Simulation summary

BiSbSeTe<sub>2</sub>, atomically thin sheet, +0.5% equibiaxial in-plane strain by HSE06@PBE (remark: doubtful) => ionization energy 5.19 eV
monoclinic InLuO<sub>7</sub>Si<sub>2</sub> (C2) by GGA-PBE => mean electron mass 0.45 m_e
InGaN2 (Pmn21), -2% biaxial strain in the (001) plane by GGA-PBE => longest distance from Ga to its first shell of neighbours 2.010 Å, strain normal to the (001) plane 1.252 %
trigonal Ge<sub>5</sub>Si<sub>7</sub> (P3m1), biaxially strained by -1% in the (10-10) plane by GFN1-xTB (tight binding) => volume 22.6 Å³/atom
tetragonal CGeSi<sub>2</sub> (P-4m2), biaxially strained by -1% in the (001) plane by GFN1-xTB (tight binding) => volume 16.1 Å³/atom
Ag3Cu3Sn2 (Pm) by GGA-PBEsol => lattice constant a 5.071 Å, lattice constant b 4.519 Å, lattice constant c 5.616 Å, density 9.704 g/cm³, mean distance to the nearest neighbour 2.734 Å, β of the conventional cell 91.56 °
TaP (P-6m2), -2.25% biaxial strain in the (11-20) plane by PET-OMat-S (machine-learned potential) => energy relative to the unstrained cell 20.31 meV/atom, mean in-plane stress, positive in tension -8.932 GPa
tetragonal BaSi<sub>4</sub>Sr (I-4m2), biaxially strained by +1.5% in the (001) plane by PET-OMAD-S (machine-learned potential) => energy relative to the unstrained cell 2.985 meV/atom, mean in-plane stress, positive in tension 1.286 GPa
CoNi3B2 (Fmm2), +1.5% biaxial strain in the (001) plane by SevenNet-l3i5 (machine-learned potential) => volume 8.9 Å³/atom
monoclinic BiSb<sub>3</sub>SeTe<sub>5</sub> (Cm), (100)-plane biaxial strain: -4.5%, cell clamped out of plane by PBE+D3(BJ) => energy relative to the unstrained cell 43.94 meV/atom, mean in-plane stress, positive in tension -5.407 GPa
NaLa2FeO6 (R-3), +2% biaxial strain in the (11-20) plane, other dimensions held by LAK (remark: doubtful) => mean electron mass 2.12 m_e
GeSi3 (Pmn21), +1.5% biaxial strain in the (001) plane by Tersoff (force field) => volume 21.0 Å³/atom
trigonal N<sub>2</sub>SiZn (P3m1), under 3 GPa by HSE => calculated band gap 1.94 eV
Na2MgSn (P63/mmc), -1% uniaxial strain along [0001] by WC (remark: without LO-TO splitting) => top optical phonon 256 cm-1
hexagonal B<sub>2</sub>Mo (P6<sub>3</sub>/mmc) by GGA-PBE => energy of formation -0.45 eV/atom; vs experiment: B2Mo (hexagonal, P6/mmm): formation enthalpy = -96.3 kJ/mol (298 K)
ZnTe (F-43m) by rev-vdW-DF2 => Poisson's ratio (Hill average) 0.300, longitudinal speed of sound in a polycrystal 3.659 km/s, transverse speed of sound in a polycrystal 1.957 km/s, elastic Debye temperature 210.6 K; vs experiment: Poisson's ratio = 0.3, longitudinal speed of sound = 3.8 km/s (298 K), Debye temperature = 225.3 K (from elastic constants, ultrasonic elastic constants at low temperature)